DFT results

In the lab, PbHfO3 (Pbam) shows a bulk modulus of 142 GPa (orthorhombic perovskite). vdW-DF-cx predicts that PbHfO3 (space group Pbam) has a bulk elastic modulus of 140 GPa. Experiment gives CuZn (Pm-3m) a bulk modulus of 116.2 GPa (from measured elastic constants). RPA gives β′-CuZn (at the r2SCAN geometry) a bulk elastic modulus of 118 GPa.